Computed values

Ca2Rh3Ga9 in C2/c by r2SCAN meta-GGA -> net magnetic moment μ 0.00 μ_B/atom
Al20Cr2Y in Fd-3m, no. 227 by r2SCAN meta-GGA -> square root of the Fermi-surface average of v_F² 3.73 10⁵ m/s, a-axis plasma frequency 2.97 eV, b-axis plasma energy ħω_p 2.97 eV, plasma frequency along the c axis 2.97 eV
AlAgV in P4/nmm, no. 129 by r2SCAN meta-GGA -> G-modulus 67 GPa, Young modulus 171 GPa
TiW31 in Fm-3m by r2SCAN meta-GGA -> G-modulus 157 GPa, Young modulus 404 GPa
CuIrHf in Imma, no. 74, (001) slab by r2SCAN meta-GGA -> WF 4.11 eV
AlCo6Ge in Fm-3m, no. 225 by r2SCAN meta-GGA -> D_calc 8.12 g/cm^3, ΔE vs. competing phases 114 meV per atom, cohesive energy per atom 4.53 eV/atom, Fermi-level density of states 0.60 per eV per atom
rock-salt PbPo by r²SCAN, over all directions -> electron effective mass m* 0.12 m0
VZnBaF7 in P21/c, no. 14 by r²SCAN+rVV10 -> formation energy -3.42 eV/atom
TiAlFeO5 in Cmc21, no. 36, (110) slab by r2SCAN meta-GGA -> r²SCAN adsorption energy E_ads of molecularly adsorbed CH4 -0.13 eV
CuNi3O6 in Cmmm by r2SCAN meta-GGA -> maximum on-site magnetic moment 0.67 μB, volume magnetization μ0M 0.12 T, absolute DOS spin polarization at EF 67 %
BaCaS2 in P4/mmm by r2SCAN meta-GGA -> B0 51 GPa
Nd2SrSe4 in I-42d, no. 122, (100) slab by r²SCAN+rVV10 -> surface energy σ 0.82 J/m^2
SrInAlTe4 in I222 by r2SCAN meta-GGA -> formation energy -0.95 eV/atom
CaGeN2 in I-42d by the study of doping limits (r²SCAN+rVV10, against HSE06's band edges) -> upper limit of the Fermi level under n-type doping, measured down from the CBM 1.45 eV
InCd6Li12 in R-3, no. 148, (3-1-21) slab by r2SCAN meta-GGA -> surface energy σ 0.67 J/m^2
Sn2In2CuAgS8 in Imm2, no. 44 by DD-r²SCANH with spin-orbit coupling -> difference between the lowest direct and fundamental band gaps (E_dir − Eg) in DD-r2SCANH 0.11 eV
HgAg2GeTe2S2 in C2, no. 5, (100) slab by RPBE (remark: relaxed again to a volume 11% larger than its try's) -> RPBE-calculated hydrogen adsorption energy ΔE_H* 0.63 eV
BaAl2O7B2 in R32, no. 155 by r²SCAN+U ΔSCF, scaled to measurement -> estimated E_abs (Ce³⁺, lowest 4f→5d) 4.26 eV
zinc-blende InP in F-43m by r2SCAN meta-GGA -> D_calc 4.70 g/cm^3, ΔE vs. competing phases -281 meV per atom, cohesive energy per atom 3.27 eV/atom [experiment: density = 4.79 g/cm³ (cubic), cohesive energy = 630 kJ/mol (heats of formation)]
Mo6BaO10 in Pnma, no. 62 by r²SCAN+U -> formation energy -1.93 eV/atom
β-Ta in P42/mnm, no. 136, dilute Au solute by r2SCAN meta-GGA -> enthalpy of solution of Au substituting for Ta -0.62 eV, solution energy of Au on the Ta site at saturation -0.14 eV, volume change per Au atom substituting for Ta -3.0 Å3
HfZrO4 in P21212 by HSE06 hybrid DFT -> net magnetic moment μ 0.00 μ_B/atom
MoSc7B24O48 in P1, no. 1 by r2SCAN meta-GGA -> volume 11.3 A^3/atom
Li2CN2 in I4/mmm, no. 139 by r²SCAN+rVV10 -> volume 11.5 A^3/atom [experiment: volume = 11.78 Å³/atom (diffraction)]